First-principles data

Within DFT-r2SCAN, La3YPt4 [P-1] is found to have a modulus of elasticity in shear of 25.9 GPa, an E-modulus of 71.0 GPa, a lateral contraction ratio ν of 0.37, a ρ of 10.9 g cm⁻³, a bulk modulus of 93.5 GPa and an elastic anisotropy index Aᵁ of 0.57.

Within r2SCAN+rVV10, C24H32Br2N4O6 [P-1, no. 2] is found to have a modulus of elasticity in shear of 6.2 GPa, an E-modulus of 16.0 GPa, a lateral contraction ratio ν of 0.29, a ρ of 1.69 g cm⁻³, a bulk modulus of 11.7 GPa and an elastic anisotropy index Aᵁ of 7.6.

TiCr3Al2C2 [P3m1, no. 156] was studied in DFT-r2SCAN, where its modulus of elasticity in shear equals 129 GPa, its E-modulus equals 303 GPa, its lateral contraction ratio ν equals 0.17, its ρ equals 4.93 g cm⁻³, its bulk modulus equals 154 GPa and its elastic anisotropy index Aᵁ equals 0.01.

Within DFT-r2SCAN, V3C2P [P6_3/mmc, no. 194] is found to have a modulus of elasticity in shear of 158 GPa, an E-modulus of 392 GPa, a lateral contraction ratio ν of 0.24, a ρ of 5.58 g cm⁻³, a bulk modulus of 253 GPa and an elastic anisotropy index Aᵁ of 0.39.

Pt9Cu2Ag [P4/mmm, no. 123] was studied in DFT-r2SCAN, where its modulus of elasticity in shear equals 71.2 GPa, its E-modulus equals 194 GPa, its lateral contraction ratio ν equals 0.36, its ρ equals 18.6 g cm⁻³, its bulk modulus equals 237 GPa and its elastic anisotropy index Aᵁ equals 0.57.

Within r2SCAN+U, Zn2V4O9 [P-1, no. 2] is found to have a modulus of elasticity in shear of 80.2 GPa, an E-modulus of 213 GPa, a lateral contraction ratio ν of 0.33, a ρ of 5.26 g cm⁻³, a bulk modulus of 202 GPa and an elastic anisotropy index Aᵁ of 0.16.

Within DFT-r2SCAN, LiPbF3 [R3c, no. 161] is found to have a modulus of elasticity in shear of 26.0 GPa, an E-modulus of 64.6 GPa, a lateral contraction ratio ν of 0.24, a ρ of 7.34 g cm⁻³, a bulk modulus of 41.4 GPa and an elastic anisotropy index Aᵁ of 0.44.

hexagonal La2O2S [P-3m1] was studied in DFT-r2SCAN, where its modulus of elasticity in shear equals 52.7 GPa, its E-modulus equals 135 GPa, its lateral contraction ratio ν equals 0.28, its ρ equals 5.72 g cm⁻³, its bulk modulus equals 104 GPa and its elastic anisotropy index Aᵁ equals 0.12. In experiments on it, the density is 5.77 g/cm³.

Bi2AsTe [R-3m, no. 166] was studied in r2SCAN+rVV10, where its modulus of elasticity in shear equals 14.3 GPa, its E-modulus equals 39.8 GPa, its lateral contraction ratio ν equals 0.39, its ρ equals 8.69 g cm⁻³, its bulk modulus equals 61.0 GPa and its elastic anisotropy index Aᵁ equals 26.

Within r2SCAN+U, La4Ti9Si4O30 [C2/m, no. 12] is found to have a modulus of elasticity in shear of 70.3 GPa, an E-modulus of 183 GPa, a lateral contraction ratio ν of 0.30, a ρ of 4.72 g cm⁻³, a bulk modulus of 147 GPa and an elastic anisotropy index Aᵁ of 0.57.

Ba4In2F [I4/mmm, no. 139] was studied in DFT-r2SCAN, where its modulus of elasticity in shear equals 10.4 GPa, its E-modulus equals 27.1 GPa, its lateral contraction ratio ν equals 0.31, its ρ equals 4.78 g cm⁻³, its bulk modulus equals 23.4 GPa and its elastic anisotropy index Aᵁ equals 0.33.

CuScW2O8 [P-1, no. 2] was studied in DFT-r2SCAN, where its modulus of elasticity in shear equals 58.9 GPa, its E-modulus equals 151 GPa, its lateral contraction ratio ν equals 0.28, its ρ equals 7.02 g cm⁻³, its bulk modulus equals 103 GPa and its elastic anisotropy index Aᵁ equals 0.89.

Within r2SCAN+rVV10, C10H9AgF3N3O3S [P-1] is found to have a modulus of elasticity in shear of 5.2 GPa, an E-modulus of 14.2 GPa, a lateral contraction ratio ν of 0.35, a ρ of 2.13 g cm⁻³, a bulk modulus of 14.2 GPa and an elastic anisotropy index Aᵁ of 4.5.

Within r2SCAN+U, Sc2VO5 [C2, no. 5] is found to have a modulus of elasticity in shear of 78.5 GPa, an E-modulus of 206 GPa, a lateral contraction ratio ν of 0.31, a ρ of 4.16 g cm⁻³, a bulk modulus of 183 GPa and an elastic anisotropy index Aᵁ of 0.42.

Ca3MgGa2 [P4/mmm] was studied in DFT-r2SCAN, where its modulus of elasticity in shear equals 22.3 GPa, its E-modulus equals 55.0 GPa, its lateral contraction ratio ν equals 0.24, its ρ equals 2.97 g cm⁻³, its bulk modulus equals 34.6 GPa and its elastic anisotropy index Aᵁ equals 2.2.

Within DFT-r2SCAN, Mg6Ag5 [Immm] is found to have a modulus of elasticity in shear of 24.9 GPa, an E-modulus of 65.8 GPa, a lateral contraction ratio ν of 0.32, a ρ of 5.38 g cm⁻³, a bulk modulus of 61.2 GPa and an elastic anisotropy index Aᵁ of 1.1.

Hf2CuZn [Fm-3m] was studied in DFT-r2SCAN, where its modulus of elasticity in shear equals 45.5 GPa, its E-modulus equals 122 GPa, its lateral contraction ratio ν equals 0.34, its ρ equals 11.7 g cm⁻³, its bulk modulus equals 130 GPa and its elastic anisotropy index Aᵁ equals 1.2.

Within DFT-r2SCAN, ScRhPdSn [F-43m, no. 216] is found to have a modulus of elasticity in shear of 40.3 GPa, an E-modulus of 111 GPa, a lateral contraction ratio ν of 0.38, a ρ of 9.13 g cm⁻³, a bulk modulus of 154 GPa and an elastic anisotropy index Aᵁ of 2.8.

Pr3Si2O7Cl3 [P2_1, no. 4] was studied in DFT-r2SCAN, where its modulus of elasticity in shear equals 46.9 GPa, its E-modulus equals 120 GPa, its lateral contraction ratio ν equals 0.28, its ρ equals 4.81 g cm⁻³, its bulk modulus equals 91.0 GPa and its elastic anisotropy index Aᵁ equals 0.04.

Within DFT-r2SCAN, V5Mo4Au [P4/mmm, no. 123] is found to have a modulus of elasticity in shear of 72.5 GPa, an E-modulus of 195 GPa, a lateral contraction ratio ν of 0.35, a ρ of 9.48 g cm⁻³, a bulk modulus of 213 GPa and an elastic anisotropy index Aᵁ of 0.50.

CaPdScO4 [C2/c, no. 15] was studied in DFT-r2SCAN, where its modulus of elasticity in shear equals 53.2 GPa, its E-modulus equals 140 GPa, its lateral contraction ratio ν equals 0.31, its ρ equals 4.80 g cm⁻³, its bulk modulus equals 113 GPa and its elastic anisotropy index Aᵁ equals 0.90.

W2O2(PO4)(P2O7) [P-1, no. 2] was studied in r2SCAN+U, where its modulus of elasticity in shear equals 30.1 GPa, its E-modulus equals 70.7 GPa, its lateral contraction ratio ν equals 0.17, its ρ equals 4.28 g cm⁻³, its bulk modulus equals 22.7 GPa and its elastic anisotropy index Aᵁ equals 3.9.

Within DFT-r2SCAN, Y5TaRu6 [Immm, no. 71] is found to have a modulus of elasticity in shear of 60.4 GPa, an E-modulus of 158 GPa, a lateral contraction ratio ν of 0.31, a ρ of 9.07 g cm⁻³, a bulk modulus of 135 GPa and an elastic anisotropy index Aᵁ of 0.40.

CeRu2Al10 [Cmcm, no. 63] was studied in DFT-r2SCAN, where its modulus of elasticity in shear equals 83.6 GPa, its E-modulus equals 203 GPa, its lateral contraction ratio ν equals 0.21, its ρ equals 4.80 g cm⁻³, its bulk modulus equals 117 GPa and its elastic anisotropy index Aᵁ equals 0.11.

Within DFT-r2SCAN, Ta8Pd [I4/mmm] is found to have a modulus of elasticity in shear of 76.8 GPa, an E-modulus of 205 GPa, a lateral contraction ratio ν of 0.34, a ρ of 16.3 g cm⁻³, a bulk modulus of 208 GPa and an elastic anisotropy index Aᵁ of 0.06.

In4GeSe4 [Pa-3, no. 205] was studied in r2SCAN+rVV10, where its modulus of elasticity in shear equals 16.7 GPa, its E-modulus equals 42.9 GPa, its lateral contraction ratio ν equals 0.28, its ρ equals 5.68 g cm⁻³, its bulk modulus equals 33.3 GPa and its elastic anisotropy index Aᵁ equals 0.78.

Within r2SCAN+U, PbMn7O12 [Im-3, no. 204] is found to have a modulus of elasticity in shear of 72.7 GPa, an E-modulus of 194 GPa, a lateral contraction ratio ν of 0.33, a ρ of 6.30 g cm⁻³, a bulk modulus of 196 GPa and an elastic anisotropy index Aᵁ of 0.00.

La2MnTiS6 [P2_1/c, no. 14] was studied in DFT-r2SCAN, where its modulus of elasticity in shear equals 35.9 GPa, its E-modulus equals 93.3 GPa, its lateral contraction ratio ν equals 0.30, its ρ equals 4.42 g cm⁻³, its bulk modulus equals 76.7 GPa and its elastic anisotropy index Aᵁ equals 0.30.

Within r2SCAN+U, Ca2CoTiO6 [P21/c] is found to have a modulus of elasticity in shear of 101 GPa, an E-modulus of 257 GPa, a lateral contraction ratio ν of 0.28, a ρ of 4.45 g cm⁻³, a bulk modulus of 191 GPa and an elastic anisotropy index Aᵁ of 0.07.

Sc6PdIn5 [Cmmm, no. 65] was studied in DFT-r2SCAN, where its modulus of elasticity in shear equals 31.9 GPa, its E-modulus equals 84.3 GPa, its lateral contraction ratio ν equals 0.32, its ρ equals 6.12 g cm⁻³, its bulk modulus equals 76.8 GPa and its elastic anisotropy index Aᵁ equals 2.4.

La4Pd2Ga5 [P2/m, no. 10] was studied in DFT-r2SCAN, where its modulus of elasticity in shear equals 22.4 GPa, its E-modulus equals 60.1 GPa, its lateral contraction ratio ν equals 0.34, its ρ equals 6.99 g cm⁻³, its bulk modulus equals 63.0 GPa and its elastic anisotropy index Aᵁ equals 0.92.

Within DFT-r2SCAN, boron subphosphide [R-3m, no. 166] is found to have a modulus of elasticity in shear of 203 GPa, an E-modulus of 459 GPa, a lateral contraction ratio ν of 0.13, a ρ of 2.61 g cm⁻³, a bulk modulus of 206 GPa and an elastic anisotropy index Aᵁ of 0.02. Experimentally, it has a shear modulus of 205 GPa (polycrystal, derived from nanoindentation modulus and X-ray bulk modulus), a Young's modulus of 454 GPa (polycrystal, nanoindentation), a Poisson's ratio of 0.11 (polycrystal, derived from nanoindentation modulus and X-ray bulk modulus), a density of 2.599 g/cm³ (boron carbide type, 300 K, pycnometric) and a bulk modulus of 192 GPa (rhombohedral, alpha-boron related, powder, 300 K, synchrotron X-ray diffraction in diamond anvil cell).